Q: What does PBE0 give for RbCd₂Zn₂As₃ (space group No. 115)?
A: The theoretical band gap is 1.56 eV.

Q: What does M06-2X give for SnWO₅ (space group No. 5) (under uniaxial strain of +2% in the [010] direction)?
A: The theoretical band gap is 7.05 eV.

Task: estimate the GW (G₀W₀@r²SCAN) result for rock-salt TlCl (space group Fm-3m) (+2% biaxial strain in the (110) plane, other dimensions held).
Answer: theoretical band gap 3.91 eV
Experiment gives unstrained TlCl (Pm-3m) a band gap of 3.2 eV (single crystal, luminescence excitation spectra).

Task: estimate the DFT-HSE06 result for Ni₇Zn₃ (space group No. 12) (spin-restricted).
Answer: theoretical band gap 0.00 eV